First-principles data

Compound  Symmetry  Case  Functional  Remark  Result  experimental value
Rb2Ag2HfS4  C222  Sr substituting for Rb, 1 in 8  hybrid DFT (HSE06)  doubtful: this method may have relaxed the cell to another structure than the given one  theoretical width of the largest electronic gap close to E_F 2.447 eV  -
Nb₂Ba₂O₇  P2₁  scandium-on-barium substitution (12-fold site), 1 in 8  DFT (r2SCAN)  -  theoretical width of the largest electronic gap close to E_F 2.824 eV; theoretical HOMO-LUMO gap 0.000 eV  -
Zn₂CdSe₃  I4̄m2  -  DFT (r2SCAN)  -  theoretical width of the largest electronic gap close to E_F 1.453 eV; theoretical HOMO-LUMO gap 1.453 eV  -
tetragonal silicon(IV) sulfide  -  gold-on-silicon substitution, 1 in 8  r2SCAN0  -  theoretical width of the largest electronic gap close to E_F 2.567 eV; theoretical HOMO-LUMO gap 0.000 eV; total spin magnetic moment of the cell 1 μB; highest spin moment of any atom 0.129 μB  -
Ag2GeS3  Cmc21  In substituting for Ge, 1 in 6  vdW-DF3-opt2  -  theoretical width of the largest electronic gap close to E_F 0.423 eV; theoretical HOMO-LUMO gap 0.000 eV  undoped Ag2GeS3 (Cmc21): band gap = 2.04 eV (powder, UV-vis diffuse reflectance)
ZnGa2SnN4  Pmm2  neutral Ga vacancy, 32-atom cell  DFT (r2SCAN)  -  theoretical width of the largest electronic gap close to E_F 0.224 eV; theoretical HOMO-LUMO gap 0.000 eV  -
Cd₄MgS₃Se₂  Cm  manganese-on-cadmium substitution (next to 4 Se), 1 in 12  r2SCAN+rVV10  -  theoretical width of the largest electronic gap close to E_F 0.965 eV; theoretical HOMO-LUMO gap 0.965 eV  -
InSiTe3  P-31m  -  HSE06+D3(BJ)  -  theoretical width of the largest electronic gap close to E_F 0.821 eV; theoretical HOMO-LUMO gap 0.821 eV  -
MgIn₈Se₇  P3m1  far pair  hybrid DFT (HSE06)  -  theoretical width of the largest electronic gap close to E_F 0.313 eV; theoretical HOMO-LUMO gap 0.000 eV  -
cobalt pyroborate  P1̄  -  r2SCANh  -  theoretical width of the largest electronic gap close to E_F 3.323 eV; theoretical HOMO-LUMO gap 3.323 eV; highest spin moment of any atom 2.694 μB  -
Cd₂Pb₆SeTe₇  Pm  neutral tellurium antisite on the lead site (site 5 of 6), 32-atom cell  DD-RSH-CAM  -  theoretical width of the largest electronic gap close to E_F 0.696 eV; theoretical HOMO-LUMO gap 0.696 eV  -
Cu2InAlSe4  I-42m  Cd substituting for In, 1 in 4  DFT (r2SCAN)  -  theoretical width of the largest electronic gap close to E_F 0.569 eV; theoretical HOMO-LUMO gap 0.000 eV  -